How well do first-principles methods describe MgYGa (P-62m)?

Lattice constant a
- calculated, DFT-LDA: 7.121 Å
- calculated, GGA-PBEsol: 7.203 Å
- expt.: 7.269 Å (293 K, diffraction)

Lattice constant c
- calculated, GGA-PBEsol: 4.387 Å
- calculated, DFT-LDA: 4.338 Å
- expt.: 4.42 Å (293 K, diffraction)

Volume
- calculated, PET-OMAD-S (machine-learned potential): 21.91 Å³/atom
- calculated, DFT-LDA: 21.16 Å³/atom
- calculated, SevenNet-0 (machine-learned potential): 22.81 Å³/atom
- calculated, r²SCAN: 22.49 Å³/atom
- calculated, GGA-PBE: 22.71 Å³/atom
- calculated, GGA-PBEsol: 21.9 Å³/atom
- calculated, r²SCAN+rVV10: 22.29 Å³/atom
- expt.: 22.47 Å³/atom (293 K, diffraction)